DFT results

1. BiO₄Ta (#65): GW (G0W0@PBE) theoretical smallest direct gap 2.648 eV [experimental value: BiO4Ta (P-1): band gap = 2.77 eV (powder, UV-visible diffuse reflectance)]
2. GaIn₂Sb₃ (#44): PBE+D3 formation energy -0.1 eV/atom
3. Cu₂O₇V₂ (#12), sheared by +1.12% between the [100] and [010] axes: PBE+U largest spin moment on one atom 0.660 μB [experimental value: unstrained Cu2O7V2 (Fdd2): ordered moment = 0.84 μB (for Cu, 5 K, neutron powder diffraction)]
4. Ni2NCl (P-4m2): PET-OMAD-S (machine-learned potential) (remark: without LO-TO splitting) highest zone-center phonon 718 cm-1